Calculated properties

Calculations on Sr4Po3S in Pm-3m with HSE06 yield a volume of 37.2 Å³ per atom.
When KF (Fm-3m) is measured, the volume is 19.11 Å³/atom (diffraction). With HSE06, we obtain for hexagonal KF (potassium fluoride) in P6_3/mmc, hexagonal a volume of 19.3 Å³ per atom.
Calculations on Ag2CuAl2 in Fmmm with rVV10 yield a volume of 16.2 Å³ per atom.
Calculations on Ta2W3Si10 in C2/m with r2SCAN yield a volume of 13.9 Å³ per atom.
Experiment gives Ti (P63/mmc) a volume of 17.64 Å³/atom (diffraction). Calculations on Ti in P6/mmm with PET-OMat-S (machine-learned potential) yield a volume of 17.1 Å³ per atom.
With r2SCAN, we obtain for monoclinic Cu8Pt3 intermetallic in C2/m, monoclinic a volume of 12.7 Å³ per atom.
In the lab, Zr0.5Ti0.5Se2 (P2/m) shows a volume of 23.13 Å³/atom (diffraction). Calculations on monoclinic ordered Zr0.5Ti0.5Se2 in P2/m, monoclinic with rev-vdW-DF2 yield a volume of 23.4 Å³ per atom.
Calculations on Ti3Ir2CuGaAl2 in Amm2 with r2SCAN+SOC yield a volume of 14.8 Å³ per atom.
With r2SCAN, we obtain for orthorhombic MoPd5CuAg intermetallic in Fmm2, orthorhombic a volume of 14.8 Å³ per atom.
With PBEsol, we obtain for cubic Mo6PtGa intermetallic in Pm-3, cubic a volume of 15.1 Å³ per atom.
Calculations on FrKCl2 in R-3m with PBEsol yield a volume of 36.5 Å³ per atom.
Calculations on monoclinic SrAu2Sn2 intermetallic in P2_1/m, monoclinic with MACE-MPA-0 (machine-learned potential) yield a volume of 26.1 Å³ per atom.